Simulation summary

According to PBEsol, tetragonal Hf$_{2}$TaNbCr$_{8}$ in #115 (superlattice, 2/2 stacking) has a computed E$_{g}$ of 0.00 eV.

At the LDA level, orthorhombic TiV$_{2}$MoN$_{2}$ in #44 (remark: doubtful: it includes the strain energy of another functional's geometry) shows a formation energy per atom of -1.27 eV per atom.

At the AM05 level, tetragonal Ag$_{8}$InSbBi$_{2}$ in #115 (superlattice, 1/1 stacking) (remark: doubtful: it includes the strain energy of another functional's geometry) shows a formation energy per atom of 0.05 eV per atom.

According to r2SCAN+D3(BJ), a two-dimensional crystal of Ni$_{2}$AsSe$_{2}$ (double layer, interlayer rotation 180°, Se–Se eclipsed across the interface) has a density of states within about 0.2 eV of the Fermi energy of 0.470 states/eV per atom and a bilayer E$_{bind}$ per unit area of 0.357 J/m².

According to PET-OMat-S (machine-learned potential), orthorhombic CuInTe$_{2}$ in #31 has a polycrystalline shear modulus in the Voigt-Reuss-Hill approximation of 15.35 GPa, a VRH Young's modulus of 40.81 GPa, a Hill-averaged Poisson ratio of 0.329, a polycrystalline P-wave velocity of 3.239 km/s, a transverse sound velocity v$_{t}$ of the polycrystalline aggregate of 1.633 km/s and a Debye temperature from elastic constants of 173.0 K. When CuInTe2 (I-42d) is measured, the longitudinal speed of sound is 3.516 km/s (polycrystal, 295 K, ultrasonic pulse-echo) and the transverse speed of sound is 1.853 km/s (polycrystal, 295 K, ultrasonic pulse-echo). When CuInTe2 (chalcopyrite, I-42d) is measured, the Young's modulus is 64 GPa (ultrasound) and the Debye temperature is 195 K (calorimetric, 0 K value, low-temperature specific heat). When CuInTe2 (I-42d) is measured, the Poisson's ratio is 0.313.

According to PET-OMat-S (machine-learned potential), MgCdY6Al4 in P4/mmm (1 + 1 superlattice) has a formation energy per atom of -0.37 eV per atom.

At the r2SCAN level, tetragonal Mn$_{2}$Fe$_{4}$SnSi in #123 (superlattice, 1/1 stacking) shows a density of states within about 0.4 eV of the Fermi energy of 0.899 states/eV per atom and a maximum site-projected spin moment of 2.830 μB.

At the r2SCAN level, cubic Ca$_{2}$SiGeO$_{6}$ in #225 (superlattice, 1/1 stacking) shows an atomic volume of 9.7 Å³/atom.